Within r²SCAN+rVV10, NaLiZnGa₂Te₅ in P2₁2₁2₁, no. 19 is found to have a theoretical density of 5.08 g/cm^3, an energy relative to competing phases of 33 meV atom⁻¹ and an E_coh of 2.95 eV atom⁻¹. HfTi₃C₄ in Pm3̄m, no. 221 was studied in DFT (r2SCAN), where its theoretical density equals 7.12 g/cm^3, its E_coh equals 7.31 eV atom⁻¹ and its Fermi-level density of states equals 0.115 per eV per atom. Within an optimally tuned hybrid with spin-orbit coupling, SrAu₂SnS₄ in C222₁, no. 20 is found to have a computed band gap of 1.60 eV. Within DFT (r2SCAN), MgSn2O5 in Cmcm is found to have a volume of 13.0 Å^3/atom. hexagonal close-packed zirconium was studied in DFT (r2SCAN), where its shear modulus of elasticity equals 41 GPa and its Young modulus equals 108 GPa. Measurements on Zr (P63/mmc) find a shear modulus of 36.3 GPa (sound velocities) and a Young's modulus of 94.5 GPa (hexagonal, 298 K). a MgCdZn₃O₅(010) slab in Pna2₁, no. 33 was studied in DFT (r2SCAN), where its E_surf equals 1.12 J/m². Within hybrid DFT (HSE06), AgInTeS in I2₁2₁2₁, no. 24 is found to have a computed direct gap Eg^dir of 1.20 eV and a computed E_gap with SO coupling of 1.06 eV. Within DFT (r2SCAN), SiAs in P63/mmc is found to have a theoretical density of 3.57 g/cm^3, an energy relative to competing phases of 16 meV atom⁻¹ and an E_coh of 3.88 eV atom⁻¹. In the lab, SiAs (C2/m) shows a density of 3.76 g/cm³. Within DFT (r2SCAN), Cs₂TaNbN₄ in I4̄, no. 82 is found to have a theoretical density of 5.82 g/cm^3, an energy relative to competing phases of 2 meV atom⁻¹ and an E_coh of 5.43 eV atom⁻¹. Y₂O(SeO₃)₂ in I4/m, no. 87 was studied in hybrid DFT (HSE06), where its computed band gap equals 5.28 eV. Within r²SCAN+U+rVV10, Cu₅O₆ in C2/m, no. 12 is found to have a theoretical density of 5.94 g/cm^3, an energy relative to competing phases of 90 meV atom⁻¹ and a Fermi-level density of states of 0.14 per eV per atom. SrH₂Te₂O₈ in C2/c, no. 15 was studied in DFT (r2SCAN), where its shear modulus of elasticity equals 19 GPa and its Young modulus equals 50 GPa. LaCo₂Al₉ in Cmc2₁, no. 36 was studied in DFT (r2SCAN), where its bulk modulus B equals 99 GPa. Within DFT (r2SCAN), Sn₄Nb₈W₅O₃₉ in P4, no. 75 is found to have a computed direct gap Eg^dir of 1.73 eV. Mo4CrGe3 in I4/mcm was studied in DFT (r2SCAN), where its largest atom-resolved magnetic moment equals 2.55 μB, its saturation magnetization equals 0.00 T, its abs((N_↑ − N_↓)/(N_↑ + N_↓)) at EF equals 0.00 % and its energetic preference for ferromagnetism over the lowest-lying alternative ordering equals -377 meV per magnetic atom. Within HSEsol, chalcopyrite zinc tin phosphide is found to have a volume of 22.2 Å^3/atom.